First-principles data

1. Sn2AgLaO6 (No. 123), at 8 gigapascals: MACE-MPA-0 (machine-learned potential) volume 13.0 Å3/atom
2. molybdenum mononitride (No. 194), -1.5% uniaxial strain parallel to [0001]: PBE volume 10.0 Å3/atom; vs lab value: unstrained MoN (P63mc): volume = 10.01 Å³/atom (diffraction)
3. V2CrCGe (No. 63): PBE volume 12.0 Å3/atom
4. ScCaRbN2 (No. 115): PBE volume 24.3 Å3/atom
5. ZnMgSSe (No. 156): PET-OMat-S (machine-learned potential) volume 23.4 Å3/atom
6. NbMoAl10 (R-3), -1% uniaxial strain along [0001]: PET-OMat-S (machine-learned potential) volume 15.8 Å3/atom
7. Ti2MnCdO6 (No. 146): SevenNet-0 (machine-learned potential) volume 11.7 Å3/atom
8. beta-mercury(II) sulfide (No. 216): PET-OMat-S+D3(BJ) (machine-learned potential) volume 25.9 Å3/atom; vs lab value: volume = 25.05 Å³/atom (diffraction)
9. Cd4Zn4Te7Se (P3m1): PET-OMat-S (machine-learned potential) volume 32.1 Å3/atom
10. beta-GaSe (P63/mmc), +2% biaxial strain in the (0001) plane: SevenNet-l3i5+D3(BJ) (machine-learned potential) volume 25.3 Å3/atom; vs lab value: unstrained GaSe (P63/mmc): volume = 24.13 Å³/atom (diffraction)
11. Al3In3Au2Co2 (No. 6), -1.2% (001) biaxial strain: PBE volume 17.9 Å3/atom
12. AsTaO4 (Cmmm): PBEsol volume 12.0 Å3/atom
13. Al2InN3 (I4/mmm): PBE volume 10.2 Å3/atom
14. CoAgCu2 (R3m): EAM (force field) volume 13.3 Å3/atom
15. Zr10CrSb5 (I422): PBEsol volume 21.0 Å3/atom
16. SnHg2Se2Te (No. 156), at 1.5 gigapascals: PBEsol volume 24.8 Å3/atom
17. Ti3Sn (Pm-3m): PBEsol volume 17.8 Å3/atom
18. fcc Ir (Fm-3m), at 3 GPa: RPBE volume 14.5 Å3/atom; vs lab value: Ir (Fm-3m) at ambient pressure: volume = 14.15 Å³/atom (diffraction)
19. FeHfSb (No. 26): PBE volume 17.9 Å3/atom
20. zinc-blende copper monochloride (No. 216), initial space group R3m: PBEsol+D3(BJ) volume 18.3 Å3/atom; vs lab value: volume = 19.90 Å³/atom (diffraction)
21. Zr4PtZn (C2/m): MACE-MPA-0 (machine-learned potential) volume 20.2 Å3/atom
22. NbTa5N6 (No. 8), at 20 gigapascals: r²SCAN volume 10.8 Å3/atom
23. GaScN2 (Cm): PET-MAD-S 1.6 (machine-learned potential) volume 12.8 Å3/atom
24. CuZn (R-3m): vdW-DF-cx volume 12.5 Å3/atom; vs lab value: CuZn (Pm-3m): volume = 12.77 Å³/atom (diffraction)